- c-BAs: rVV10 cell volume per atom 14.1 Å^3/atom; vs measured: volume 13.63 Å³/atom (diffraction)
- TiRh [P4/mmm]: r2SCAN+D4 cell volume per atom 14.6 Å^3/atom; vs measured: volume 14.95 Å³/atom (diffraction)
- PdGa [P2_13, cubic]: r2SCAN+D4 cell volume per atom 14.6 Å^3/atom; vs measured: volume 14.68 Å³/atom (295 K, diffraction)
- TaCl3 [C2/m, monoclinic]: r2SCAN-L cell volume per atom 24.2 Å^3/atom; vs measured: TaCl3 (Fd-3m): volume 41.17 Å³/atom (diffraction)
- LuCo3B2 [P6/mmm, hexagonal]: PBE+D3 cell volume per atom 10.3 Å^3/atom; vs measured: volume 10.77 Å³/atom (diffraction)
- chalcopyrite ZnSnSb2: HSEsol cell volume per atom 30.6 Å^3/atom
- B2 TiNi [Pm-3m]: r2SCAN meta-GGA cell volume per atom 13.4 Å^3/atom; vs measured: TiNi (P21/m): volume 13.68 Å³/atom (diffraction)
- Pb2NbO2(SeO3)2Cl [P21]: B3LYP (remark: it relaxed far from the starting structure) cell volume per atom 18.1 Å^3/atom; vs measured: volume 16.40 Å³/atom (293 K, diffraction)